- trigonal BaNa2S2 (P-3m1), (11-20) slab, thickness t = 9.1 Å: HSE06@PBE E_vac − E_VBM 5.07 eV
- ZnH2O2, neutral O vacancy in a sheet, 35-atom cell, from the pure elements: LDA (remark: doubtful: it includes the strain energy of another functional's geometry) energy of formation 3.89 eV
- fcc cobalt metal, (111) slab, thickness t = 10.2 Å: EAM (force field) surface energy σ 2.33 J/m^2 [experiment: Co (Fm-3m): mean surface energy = 2.282 J/m² (high temperature, near melting point)]
- tetragonal ZFO (I4_1/amd), neutral Fe-on-Zn antisite (Fe_Zn), 28-atom simulation cell, with respect to the elemental phases: PBE energy of formation 0.26 eV
- L10 FePt (P4/mmm), (101) surface, 17.5 Å film: MEAM (force field) surface energy σ 2.32 J/m^2
- MgAl3B8 (P6/mmm), C substituting for B (site 2 of 2), 12.5% C: r2SCAN density of states within about 0.4 eV of the Fermi energy 0.127 states/eV per atom
- NbTaAl6 (Cmmm), Ge substituting for Al (site 2 of 3), 1 in 24: PET-OMat-S (machine-learned potential) substitutional energy 0.57 eV
- wurtzite zinc(II) sulfide, (11-20) slab, thickness t = 5.7 Å: PBE+D3 E_vac − E_VBM 6.25 eV [experiment: ZnS (phase not stated): ionisation energy = 7.5 eV (photothreshold)]
- tetragonal Ti4AlSi3 (I4/mmm), As atom occupying a Si lattice site (As_Si) (next to 4 Si and 8 Ti), with 16.7% arsenic: r2SCAN density of states within about 0.4 eV of the Fermi energy 0.568 states/eV per atom
- hexagonal cadmium(II) telluride (P6_3mc), (10-10) slab, thickness t = 3.9 Å: HSE06@PBE electron affinity 3.13 eV [experiment: CdTe (F-43m): electron affinity = 4.28 eV]
- rhombohedral TiNbCN (R3m): PBE (remark: doubtful: it includes the strain energy of another functional's geometry) ΔHf -1.10 eV atom⁻¹
- Sn3Si (R3m), (11-20) surface, 9.0 Å film, hydrogen-capped: PBE E_vac − E_VBM 4.61 eV
- cubic cadmium(II) selenide (Fm-3m), (001) slab, thickness t = 14.2 Å: PBEsol (remark: doubtful) density of states within about 0.2 eV of the Fermi energy 0.165 states/eV per atom
- orthorhombic HfNF (Pmn2_1), (100) slab, thickness t = 8.3 Å: PBEsol (remark: doubtful: it includes the strain energy of another functional's geometry) surface energy σ 2.00 J/m^2
- orthorhombic NaLiH4N2 (Fdd2), (010) slab, thickness t = 8.4 Å: PBEsol surface energy σ 0.22 J/m^2
- hexagonal AuAg3 (P6_3/mmc): EAM (force field) V/N 16.9 Å³/atom
- rhombohedral VCoNiSi3 (R3m): MACE-MPA-0 (machine-learned potential) ΔHf -0.38 eV atom⁻¹
- hexagonal aluminium nitride (P-6m2): r2SCAN+rVV10 stiffness matrix element C44 37.66 GPa
- rhombohedral ordered AlP0.5As0.5 (R3m): PBEsol unit-cell parameter a 3.943 angstrom, c-axis length 38.61 angstrom
- δ-Pd2Al3 (P-3m1), neutral vacant Al site (Vac_Al) (11-fold site), 30-atom host supercell: PBEsol average nearest-neighbor outward relaxation at the defect site -0.029 angstrom, largest displacement of a host atom 0.106 angstrom
- tetragonal NaAgLi2Se2 (P-4m2): AM05 isotropic shear modulus μ (Hill approximation) 14.84 GPa, Hill-averaged Young's modulus 39.27 GPa
- orthorhombic ordered Ta0.5Nb0.5C (Pmma): PBEsol unit-cell parameter a 5.312 angstrom, lattice parameter b 3.085 angstrom, c-axis length 5.347 angstrom
- ZrN (P63/mmc), (10-10) surface, 5.5 Å film: PBEsol mean nearest-neighbour (NN) spacing 2.189 angstrom, geometric slab thickness excluding atomic radii 3.937 angstrom, shortest interatomic distance d_min 2.167 angstrom
- B2 BeNi: vdW-DF-cx (remark: doubtful: it includes the strain energy of another functional's geometry) ΔHf -0.52 eV atom⁻¹